Computed values

crystal  symmetry  functional  average volume per atom [A^3/atom]  measured
intermetallic Sc₂Mn₃Zn₄  Fmmm  r²SCAN+rVV10  14.1  -
Eu₂BiSb₂ (europium bismuth antimonide)  Immm  PBEsol  29.7  -
intermetallic Ag₂Cu₃Al₈  Cmmm  MACE-MPA-0 (machine-learned potential)  16.7  -
Ti2TaZn  P4/mmm  MACE-MPA-0 (machine-learned potential)  16.6  -
intermetallic NbRu₂In  Fm-3m  PBEsol  15.7  -
ZnMg₅GeO₈  Immm  SCAN+rVV10  9.8  -
intermetallic ZrPt₆Ag  P4/mmm  PBEsol  15.6  -
tetragonal CeC2  I4/mmm  r²SCAN  14.9  volume = 16.21 Å³/atom (diffraction)
zinc sulfide  C222  LDA  17.1  ZnS (8-layer polytype, P63mc): volume = 19.71 Å³/atom (diffraction)
MgZnO₂ (magnesium zinc oxide)  Pmc2₁  PBEsol  11.9  -
intermetallic MgZrSn  P4/nmm  r²SCAN+rVV10  22.0  -
intermetallic Mg₃Ga  Fmmm  PBEsol  20.2  -
intermetallic Mg₅La₂Sc  I4/mmm  MACE-MPA-0 (machine-learned potential)  26.9  -
Pt₃PdLa₄Ge₄N₄  I-42m  PET-OMat-S (machine-learned potential)  17.8  -
intermetallic Pd₃AuZn  C2/c  r²SCAN  15.2  -
intermetallic TiNb₅Co₁₆Al₂  Fmmm  r²SCAN  12.0  -
Ca₃MgMo₄O₁₆ (calcium magnesium molybdenum oxide)  C2  r²SCAN  12.3  -
intermetallic Y₃Ru₂Zn  P4/mmm  PBEsol  20.0  -
intermetallic Co₂Pt₇  Fmmm  MACE-MPA-0 (machine-learned potential)  14.8  -
SnSeO₅  C2/c  r²SCAN  14.4  -
Sn₂RbKSO₂  C2/m  r²SCAN  26.5  -
CdSnAsP  I212121  r²SCAN  26.9  -
intermetallic V₉Ir  C2/m  r²SCAN+rVV10  13.1  -
CsKAg₂F₆ (cesium potassium silver fluoride)  I422  r²SCAN  16.7  -
intermetallic Ca₄Rh₂Zn₃  C2/m  PET-OMat-S (machine-learned potential)  23.8  -
BiAg₆SbS₄Se₄  P1  r²SCAN  26.1  -
Li₂RbBrCl₂  Immm  PET-OMAD-S+D3(BJ) (machine-learned potential)  22.5  -
Na₂LaTcN₄ (sodium lanthanum technetium nitride)  C2  PET-OMat-S (machine-learned potential)  17.7  -
SnHgAg₂OTe₃  Cm  r²SCAN  28.5  -
ZnCdHg4S2Se4  Cm  PET-MAD-S 1.6+D3(BJ) (machine-learned potential)  26.6  -
Zr2Ru3PdSi3  Amm2  PET-OMAD-S (machine-learned potential)  14.9  -
ZnAl  P4/nmm  r²SCAN  15.2  -